SiGe (R$\bar{3}$m) | DFT-LDA (remark: without LO-TO splitting) | ω$_{max}$(Γ) 494 cm-1 [experiment: Si0.5Ge0.5 (diamond-type random alloy, Fd-3m): highest zone-centre phonon 490 cm⁻¹ (film, 300 K, Raman scattering)]
Zr$_3$N$_2$ (R$\bar{3}$m), -2.4% [1$\bar{1}$00] uniaxial strain | DFT (PBEsol) (remark: without LO-TO splitting) | ω$_{max}$(Γ) 517 cm-1
HgIn4Sb4S (R3m) | PET-OMat-S (machine-learned potential) (remark: without LO-TO splitting) | ω$_{max}$(Γ) 275 cm-1
In$_2$S$_3$ (R$\bar{3}$c), (10$\bar{1}$0)-plane biaxial strain: -0.5% | r2SCAN meta-GGA (remark: without LO-TO splitting) | ω$_{max}$(Γ) 344 cm-1 [experiment: unstrained In2S3 (tetragonal defect spinel, I41/amd): highest zone-centre phonon 367 cm⁻¹ (Raman scattering)]